Calculated properties

- Ni5Be4Si4 (P-43m): DFT-r2SCAN logarithmic mean energy of the phonons that couple in r2SCAN 21.2 meV, London penetration depth without defects in r2SCAN 41 nm, coherence length without defects in r2SCAN 81 nm, spread of the superconducting gap over the Fermi surface in r2SCAN 61 %, product of λ and the phonons' mean square energy in r2SCAN 572 meV², depairing current density without defects 75 MA/cm²
- Ti6Ru6AsP5 (P-62m): DFT-r2SCAN formation energy -1.04 eV/atom
- YZrN2 (R-3m), spin-orbit: if heavy: isotropic Eliashberg theory in r2SCAN superconducting temperature by isotropic Eliashberg theory in r2SCAN, with any correction for spin-orbit coupling 1.8 K
- Rh3Ge2Sb (P6/mmm): vdW-DF-cx volume 17.1 Å³/atom
- Hg3Ta4O12 (R3): DFT-r2SCAN volume 15.8 Å³/atom
- TlSe-type TlInS2 (I4/mcm): r2SCAN+rVV10 volume 25.3 Å³/atom; vs experiment: TlInS2 (P63/mmc): volume = 23.63 Å³/atom (diffraction)
- ordered In0.8Ga0.2N (Cmc21): r2SCAN+rVV10 density 6.86 g/cm³, energy above competing phases 15 meV/atom, cohesive energy 4.01 eV/atom
- Ag3Sn2Ge3P6 (I-43m), temperature: 600, bands: hse06, carriers: holes, doping: 19: phonons at Γ and the response to a field (r2SCAN+rVV10) static permittivity, as AMSET was given it 24.5, polar phonon's effective energy 17 meV